{"formula": "A15 Mo3Ge", "sg": "#223", "case": "Ga_Ge, Ga doping level: 12.5%", "xc": "DFT-LDA", "density of states within about 0.4 eV of the Fermi level [states/eV per atom]": 0.506}
{"formula": "niobium molybdenum sulfide (NbMoS4)", "sg": "#187", "case": "V_S× (next to 3 Nb), simulation box of 24 atoms", "xc": "optB88-vdW", "density of states within about 0.4 eV of the Fermi level [states/eV per atom]": 0.283}
{"formula": "Heusler LuAu2In", "case": "Mg_In, 1/8 substitution", "xc": "DFT (PBE)", "density of states within about 0.4 eV of the Fermi level [states/eV per atom]": 0.392}
{"formula": "C1 Hf3 N2", "sg": "#182", "case": "Se_N (site 1 of 2), Se doping level: 25%", "xc": "DFT (PBEsol)", "density of states within about 0.4 eV of the Fermi level [states/eV per atom]": 0.245}
{"formula": "C1 Hf2 N3 Ti2", "sg": "#166", "xc": "DFT (PBE)", "density of states within about 0.4 eV of the Fermi level [states/eV per atom]": 0.314}
{"formula": "magnesium titanium oxide (MgTi2O4)", "sg": "#141", "xc": "PW91", "density of states within about 0.4 eV of the Fermi level [states/eV per atom]": 0.587}
{"formula": "barium titanium niobium oxide (Ba3TiNb2O9)", "sg": "#164", "xc": "RPBE", "density of states within about 0.4 eV of the Fermi level [states/eV per atom]": 0.242}
{"formula": "intermetallic NbWMo", "sg": "#156", "case": "V_Mo×, simulation box of 27 atoms", "xc": "r2SCAN meta-GGA", "density of states within about 0.4 eV of the Fermi level [states/eV per atom]": 0.612}
{"formula": "rutile-type ruthenia", "case": "C_i×, simulation box of 24 atoms", "xc": "DFT (PBEsol)", "density of states within about 0.4 eV of the Fermi level [states/eV per atom]": 0.569}
{"formula": "Se1 Te1 Ti1", "sg": "#187", "case": "Nb_Ti (next to 6 Se), Nb doping level: 12.5%", "xc": "DFT (PBE)", "density of states within about 0.4 eV of the Fermi level [states/eV per atom]": 0.712}
{"formula": "ordered Si2.5Ge0.5C2", "sg": "#8", "case": "V_Si× (next to 2 C), simulation box of 30 atoms", "xc": "r2SCAN+SOC", "density of states within about 0.4 eV of the Fermi level [states/eV per atom]": 0.131}
{"formula": "niobium molybdenum selenide (NbMoSe4)", "case": "Ga_Nb in a sheet, Ga doping level: 16.7%", "xc": "DFT (PBE)", "remark": "doubtful", "density of states within about 0.4 eV of the Fermi level [states/eV per atom]": 0.479}
{"formula": "vanadium oxymonochloride (VOCl)", "sg": "#59", "xc": "r2SCAN meta-GGA", "density of states within about 0.4 eV of the Fermi level [states/eV per atom]": 0.269, "spin polarisation near the Fermi level [%]": 100, "largest spin moment on one atom [μB]": 1.858, "expt.": "ordered moment 1.3 μB (for V, 2 K, neutron powder diffraction)"}
{"formula": "N5 Re18 Se1", "sg": "#146", "case": "two widely spaced dopants", "xc": "BLYP", "density of states within about 0.4 eV of the Fermi level [states/eV per atom]": 0.439}
{"formula": "C1 Ge1 Si2", "sg": "#115", "case": "P_Ge, 1/8 substitution", "xc": "DFT (PBE)", "density of states within about 0.4 eV of the Fermi level [states/eV per atom]": 0.182}
{"formula": "hcp Al", "sg": "P63/mmc", "xc": "DFT (PBE)", "density of states within about 0.4 eV of the Fermi level [states/eV per atom]": 0.425, "highest zone-centre vibration of the computed cell [cm⁻¹]": 302.6}
{"formula": "ordered W0.5Mo0.5N", "sg": "#156", "case": "V_Mo× (site 2 of 2), simulation box of 32 atoms", "xc": "optB88-vdW", "density of states within about 0.4 eV of the Fermi level [states/eV per atom]": 0.372}
{"formula": "cadmium tin oxide (CdSn5O6)", "sg": "#25", "case": "N_O (site 1 of 4), 1/12 substitution", "xc": "r2SCAN+rVV10", "density of states within about 0.4 eV of the Fermi level [states/eV per atom]": 0.096}
{"formula": "ordered Sn0.1Ge0.9", "sg": "#160", "xc": "r2SCAN+SOC", "density of states within about 0.4 eV of the Fermi level [states/eV per atom]": 0.046}
{"formula": "C14 HfAl2", "sg": "P63/mmc", "xc": "DFT (PBE)", "density of states within about 0.4 eV of the Fermi level [states/eV per atom]": 0.351}
{"formula": "SrAl2Ga2", "sg": "I4/mmm", "xc": "rev-vdW-DF2", "density of states within about 0.4 eV of the Fermi level [states/eV per atom]": 0.309}
{"formula": "ordered PdGe0.5Si0.5", "sg": "#11", "xc": "DFT (PBEsol)", "density of states within about 0.4 eV of the Fermi level [states/eV per atom]": 0.268, "shear modulus (Hill average) [GPa]": 58.70, "Young's modulus (Hill average) [GPa]": 156.5}
{"formula": "intermetallic ReRu", "sg": "#166", "xc": "DFT (PBEsol)", "density of states within about 0.4 eV of the Fermi level [states/eV per atom]": 0.944}
{"formula": "Fe2CoNi5", "sg": "Pmmm", "case": "Cr substituting for Fe, 1 in 8", "xc": "r2SCAN meta-GGA", "density of states within about 0.4 eV of the Fermi level [states/eV per atom]": 0.536, "spin polarisation near the Fermi level [%]": -26.77, "net spin moment of the cell [μB]": 44.04, "largest spin moment on one atom [μB]": 3.118}